Computed values

We ran Meep, on r2SCAN with the gap of HSE06 on Gd2Y2O4TeF2 in I4/mmm (gap: HSE06, wavelength: 193, period: 100, width: 30, height: 150) and found that its wire-grid polarisation extinction ratio for 193 nm light is 40.9 dB and its transmittance of the wire-grid polariser at a wavelength of 193 nm is 26 %.
We ran DFT-HSE06 on GaPON2 in C2/m and found that its ΔHf is -0.9 eV/atom.
We ran Boltzmann equation in r2SCAN+U on Ra2U2O7 in Imma (temperature: 600) and found that its mean relative phonon linewidth at 600 K (BTE, r2SCAN+U) is 7.60 % and its coherence fraction κC/κL at 600 K (r2SCAN+U, BTE) is 46.00 %.
We ran DFT-r2SCAN on K2F in P-3m1 and found that its ΔHf is -1.9 eV/atom.
When Ta3W4B2 in Cmmm (spin-orbit: if heavy) is calculated with Ziman's formula (on r2SCAN's electron-phonon coupling, with PBEsol's spin-orbit correction), the phonon-limited TCR at room temperature (r2SCAN, including any SOC correction) is 0.390 % per K.
When TlCoAsO4 in P21 is calculated with r2SCAN+U (remark: the magnetic order is undecided), the largest atom-resolved magnetic moment is 2.52 μ_B, the μ0M is 0.00 T and the energy gain of the FM state over the most stable alternative spin configuration is -1 meV per magnetic atom.
When the (0 0 1) MgInAlO4 surface in P2/m is calculated with DFT-r2SCAN, the IP is 7.0 eV.
When Heusler Fe2VGe is calculated with DFT-r2SCAN, the B0 is 182 GPa.
When PtGa2GeS4 in P1 is calculated with DFT-r2SCAN, the mass density is 5.75 g/cc, the decomposition energy (negative if stable) is 92 meV atom⁻¹ and the atomization energy per atom is 4.05 eV/atom.
We ran r2SCAN+U on anatase TiO2 in I41/amd and found that its atomic volume is 11 Å^3/atom. Experiment gives it a volume of 11.36 Å³/atom (diffraction).
When TiTa3 in R3m is calculated with DFT-r2SCAN, the line resistivity at 8 nm linewidth and 300 K (square cross-section, r2SCAN) is 58.9 uOhm cm.
When Ni2HgAl3 in R-3m is calculated with DFT-r2SCAN, the ΔHf is -0.4 eV/atom.